Calculated properties

| Formula | Space group | Case | Theory | Remark | Result | measured |
|---|---|---|---|---|---|---|
| Cu₃Li₃PAs | P3m1, no. 156 | [1-100] axis strained uniaxially by +1% | PBEsol | - | volume 13.4 Å3/atom | - |
| GeSb₂Se₂Te₂ | - | ultrathin sheet | PBEsol | - | calculated minimum direct band gap 0.309 eV | - |
| Sc2In3Al3N8 | Cmm2 | - | PET-OMAD-S (machine-learned potential) | - | volume 13.1 Å3/atom | - |
| 3C-SiC | - | - | PBE | - | Voigt–Reuss–Hill shear modulus 186.9 GPa; polycrystalline Young's modulus (Hill) 433.5 GPa; C11 383.4 GPa; C12 126.8 GPa; C44 240.6 GPa | shear modulus = 168 GPa (β, single crystal, unrelaxed, resolved on {111}<110> slip system, from measured elastic constants), Young's modulus = 480 GPa (β, single crystal, whisker), C11 = 395 GPa (3C, single crystal), C12 = 142 GPa (cubic), C44 = 250 GPa (3C) |
| NiCO₃ | R-3c, no. 167 | [11-20] axis strained uniaxially by -1% | PBEsol | doubtful | directionally averaged hole effective mass (harmonic mean) 3.043 mₑ | - |
| ordered Sr₀.₂₅Ca₀.₇₅F₂ | Pm-3m, no. 221 | - | PBEsol | - | calculated minimum direct band gap 6.987 eV | - |
| NbRuB | P-62m | -1.5% uniaxial strain along [11-20] | PBE | - | mean strain normal to the load axis 0.511 % | - |
| Sn₂Ag₃Li₃ | Pmm2, no. 25 | +2% (001) biaxial strain, out-of-plane dimension fixed | PBE | - | DOS near E_F (about ±0.2 eV) 0.271 states/eV per atom; strain energy 5.138 meV atom⁻¹; average in-plane stress (tensile positive) 2.125 GPa | - |
| PbMg₂ | Fm-3m, no. 225 | - | PBEsol | - | isotropic aggregate V_P 3.593 km/s; polycrystalline shear wave velocity 2.058 km/s; elastic Debye temperature θ_D 228.1 K | Debye temperature = 275 K (from elastic constants, from measured elastic constants) |
| BiAgSe₂ | I4₁/amd, no. 141 | - | PBEsol | - | formation energy from the elements -0.21 eV per atom | BiAgSe2 (P-3m1): formation enthalpy = -94.1 kJ/mol (298 K, EMF) |
| 2H-Si₀.₅Ge₀.₅ | - | - | Tersoff (force field) | - | Voigt–Reuss–Hill shear modulus 56.95 GPa; polycrystalline Young's modulus (Hill) 140.1 GPa; relative energy E_rel (reference: Pmma structure) 1.65 meV atom⁻¹; Voigt-Reuss-Hill Poisson ratio ν_VRH 0.230; Vickers hardness (empirical model) 8.599 GPa; isotropic aggregate V_P 6.425 km/s | - |
| δ-Ga₃Ni₅ | - | [001] axis strained uniaxially by +2% | PBEsol | - | calculated bandgap 0.00 eV | - |
| Li2TaNbSe6 | R3 | - | MACE-MPA-0 (machine-learned potential) | - | C11 13.57 GPa; C12 16.86 GPa; C13 14.71 GPa; C33 41.74 GPa; C44 -17.59 GPa | - |
| HfSc₆MgO₁₂ | C2, no. 5 | -1.5% biaxial strain parallel to (001) | PW91 | - | average electron effective mass 0.80 mₑ | - |
| Ti₂LaKO₆ | Pmm2, no. 25 | - | PBE | - | calculated bandgap 1.92 eV | - |
| ordered PbHf₀.₅Ti₀.₅O₃ | P4mm, no. 99 | under 20 GPa | PW91 | - | volume 12.2 Å3/atom | - |
| ordered LiBaP₀.₅As₀.₅ | Pmm2, no. 25 | - | PBE | - | incompressibility 36 GPa | - |
| TaSiC₂ | P3m1, no. 156 | P3m1 ordering, 25% unlike pairs | RPBE | doubtful: it includes the strain energy of another functional's geometry | formation energy from the elements -0.01 eV per atom | - |
| AlCuC₂O₆ | R-3, no. 148 | - | HSE06 | - | calculated minimum direct band gap 3.460 eV | - |
| CuAl₂ | P4/mmm, no. 123 | - | PBEsol | - | formation energy from the elements -0.03 eV per atom | CuAl2 (I4/mcm): formation enthalpy = -9.75 kcal/mol (298 K) |
| PbCdMnFe | P4mm, no. 99 | under 4.5 GPa | WC | - | DOS near E_F (about ±0.2 eV) 0.868 states/eV per atom; average Fermi velocity 2.743 10⁵ m/s; spin polarisation near the Fermi level -55.81 %; highest spin magnetic moment among all atomic sites 3.418 μB | - |
| Ni₅Ru₃Ge₂Si₂ | P3m1, no. 156 | -0.8% biaxial strain parallel to (0001) | MACE-MPA-0 (machine-learned potential) | - | strain energy 1.952 meV atom⁻¹; average in-plane stress (tensile positive) -3.226 GPa | - |
| ZnCoSi₂As₂ | R3m, no. 160 | - | PBE | - | DOS near E_F (about ±0.2 eV) 0.458 states/eV per atom | - |
| cubic perovskite RbMgF3 | Pm-3m | - | PBEsol | - | volume 13.4 Å3/atom | - |
| LaBiFe2O6 | R32 | spins ferromagnetic | PBEsol | - | formation energy from the elements -1.88 eV per atom | - |
| A15 OsMo₃ | Pm-3n, no. 223 | -2.4% biaxial strain parallel to (001) | PBEsol | without LO-TO splitting | highest optical phonon frequency at Γ 322 cm⁻¹ | - |
| GeSiN₂O | Cm, no. 8 | [001] axis strained uniaxially by +2.4% | HSE06@PBE | - | calculated minimum direct band gap 4.985 eV | - |
| Pb2SnTiO6 | Fm-3m | - | r2SCAN | doubtful: it includes the strain energy of another functional's geometry | relative energy E_rel (reference: P4mm structure) 23.13 meV atom⁻¹ | - |
| MnFe2 | Fmmm | +4.5% shear strain between [001] and [100] | PBE | - | calculated bandgap 0.00 eV | - |
| ordered AlAs₀.₅Sb₀.₅ | R3m, no. 160 | [11-20] axis strained uniaxially by +2% | PBE0 | - | calculated bandgap 1.60 eV | - |
| ordered Ta₀.₂₅Nb₀.₇₅N | Pmm2, no. 25 | [010] axis strained uniaxially by -1.5% | SCAN | - | calculated bandgap 0.53 eV | - |
| KCsHCl | P4mm, no. 99 | [001] axis strained uniaxially by +1.2% | SevenNet-l3i5 (machine-learned potential) | - | volume 34.3 Å3/atom | - |